Computed values

1. aragonite CaCO₃: PBE mean atomic volume 11.7 Å^3/atom; vs observed: volume = 11.35 Å³/atom (diffraction)
2. Sn₂P₂Se₆ in P2₁/c: optB88-vdW mean atomic volume 26.2 Å^3/atom; vs observed: volume = 25.25 Å³/atom (diffraction)
3. TlGaTe₂ in I4/mcm: SCAN mean atomic volume 31.3 Å^3/atom; vs observed: volume = 30.48 Å³/atom (diffraction)
4. LiSrBO3 in P21/c: HSE06 mean atomic volume 11.8 Å^3/atom; vs observed: volume = 11.64 Å³/atom (diffraction)
5. AgVO₂(IO₃)₂ in Pccn: HSE06 mean atomic volume 14.7 Å^3/atom
6. rock-salt YSb in Fm-3m: revPBE+D3 mean atomic volume 28.4 Å^3/atom; vs observed: volume = 29.28 Å³/atom (diffraction)
7. UN in Fm3̄m: PBE mean atomic volume 14.4 Å^3/atom; vs observed: volume = 14.62 Å³/atom (diffraction)
8. CePt in Cmcm: vdW-DF3-opt2 mean atomic volume 23.1 Å^3/atom; vs observed: volume = 23.78 Å³/atom (diffraction)
9. GaNb4S8 in F-43m: r2SCAN0 mean atomic volume 19.4 Å^3/atom; vs observed: volume = 19.15 Å³/atom (50 K, diffraction)
10. HoRh in Pm-3m: PBEsol mean atomic volume 18.9 Å^3/atom; vs observed: volume = 19.44 Å³/atom (diffraction)
11. LiBaB₉O₁₅ in R3̄c: PBE0 mean atomic volume 11.6 Å^3/atom; vs observed: volume = 11.37 Å³/atom (293 K, diffraction)
12. La₂Hf₂O₇ pyrochlore: vdW-DF3-opt2 mean atomic volume 14.2 Å^3/atom